Computed values

When orthorhombic C5H9DyN2O8 (space group C222_1, no. 20) is calculated with r²SCAN+rVV10, the volume is 10 Å³ per atom. Measurements on it find a volume of 10.46 Å³/atom (296 K, diffraction).
When triclinic Ni(NH2SO3)2·4H2O (space group P-1, no. 2) is calculated with r²SCAN+U+rVV10, the volume is 9 Å³ per atom.
We ran r2SCAN on hexagonal SnRhHf (space group P-62m, no. 189) and found that its volume is 19 Å³ per atom.
When hexagonal CuCrMg14 (space group P-6m2, no. 187) is calculated with r2SCAN, the volume is 21 Å³ per atom.
When Ca3Ni3Zn (space group Cmcm) is calculated with r2SCAN, the volume is 20 Å³ per atom.
We ran r2SCAN on tetragonal Ni14MnCr (space group P4/mmm, no. 123) and found that its volume is 11 Å³ per atom.
We ran r2SCAN on cubic Zr3HfCN3 (space group Pm-3m, no. 221) and found that its volume is 12 Å³ per atom.
We ran r2SCAN on trigonal Sn3AlIn2Au4 (space group P3m1, no. 156) and found that its volume is 23 Å³ per atom.
We ran r²SCAN+U on KCaCrO4 (space group P21/m) and found that its volume is 16 Å³ per atom.
When V4WAl (space group Cmmm) is calculated with r2SCAN, the volume is 14 Å³ per atom.
When trigonal CoMnGe (space group P3m1, no. 156) is calculated with r2SCAN, the volume is 13 Å³ per atom.
When triclinic Cs2KCmF6 (space group P-1, no. 2) is calculated with r2SCAN, the volume is 22 Å³ per atom.
We ran r2SCAN on tetragonal SnGaRh2 (space group P4/mmm, no. 123) and found that its volume is 15 Å³ per atom.
When tetragonal PdNiNb2 (space group P4/mmm, no. 123) is calculated with r2SCAN, the volume is 15 Å³ per atom.
When cubic Cr4TaZr (space group F-43m, no. 216) is calculated with r2SCAN, the volume is 14 Å³ per atom.
When monoclinic Mn17Si2C4 (space group P2_1/m, no. 11) is calculated with r2SCAN, the volume is 11 Å³ per atom. As measured, it has a volume of 10.76 Å³/atom (293 K, diffraction).